Calculated properties

When CaIn3 in Pm-3m is calculated with r2SCAN+rVV10, the bulk modulus K is 45 GPa.

When Ca16O32PdSi7 in Cm is calculated with r2SCAN, the bulk modulus K is 96 GPa.

We ran r2SCAN on B5CLa in P4mm and found that its bulk modulus K is 198 GPa.

When Au3Ba2Zn in Pmm2 is calculated with r2SCAN, the bulk modulus K is 47 GPa.

When Ga2SiSe in Pna21 is calculated with r2SCAN, the bulk modulus K is 63 GPa.

We ran r2SCAN+rVV10 on IIn in Cmcm and found that its bulk modulus K is 19 GPa.

We ran r2SCAN on Li2MnN2 in Ibam and found that its bulk modulus K is 91 GPa.

We ran r2SCAN on hcp Y in P63/mmc and found that its bulk modulus K is 41 GPa. In the lab, Y (P63/mmc) shows a bulk modulus of 41 GPa (293 K, adiabatic).

We ran r2SCAN on O5Pb3Ti in P1 and found that its bulk modulus K is 25 GPa.

When telluronevskite (Bi3Se2Te) is calculated with r2SCAN+rVV10, the bulk modulus K is 34 GPa.

When Ag3Pd6Te in P21/m is calculated with PBEsol, the bulk modulus K is 155 GPa.

When Sc3SiTe2 in C2/m is calculated with r2SCAN+rVV10, the bulk modulus K is 72 GPa.

When In9Ni4Y11 in Cmmm is calculated with r2SCAN, the bulk modulus K is 70 GPa.

We ran r2SCAN on Ga3MnRu4 in Im-3m and found that its bulk modulus K is 220 GPa.

We ran r2SCAN on EuK2O8PW in Ibca and found that its bulk modulus K is 53 GPa.

We ran r2SCAN+rVV10 on Zr2Al3C4 in P63/mmc and found that its bulk modulus K is 203 GPa. When Zr2Al3C4 (P63mc) is measured, the bulk modulus is 195 GPa (ceramic).

We ran r2SCAN+rVV10 on LiGaI3 in P21/m and found that its bulk modulus K is 15 GPa.

We ran r2SCAN on BaNaNb2O6 in P4/mmm and found that its bulk modulus K is 191 GPa.

When RaZn(CO3)2 in R-3 is calculated with r2SCAN, the bulk modulus K is 75 GPa.

When Cu9Mg2Y in P63/mmc is calculated with r2SCAN, the bulk modulus K is 113 GPa.

When CoF6Sn in R-3 is calculated with r2SCAN+U, the bulk modulus K is 25 GPa.

We ran r2SCAN+rVV10 on HP-Bi2O3 in P31c and found that its bulk modulus K is 52 GPa. Experiment gives it a bulk modulus of 32.8 GPa (equation of state from high-pressure diffraction).

We ran r2SCAN+U on Cr2F5 in C2/c and found that its bulk modulus K is 48 GPa.

We ran r2SCAN+rVV10 on AsInTe3 in P21/c and found that its bulk modulus K is 21 GPa.